Benchmark for K2Hg(BrO3)2(NO3)2 (Pnnm)

Volume
- calculated, DFT-r2SCAN: 15.1 Å³/atom
- expt.: 15.30 Å³/atom (diffraction)